## β-tellurium dioxide, uniaxially strained by +0.8% along [001]
rev-vdW-DF2 results
volume: 15 Å³/atom
experiment: unstrained TeO2 (Pbca): volume = 15.36 Å³/atom (diffraction)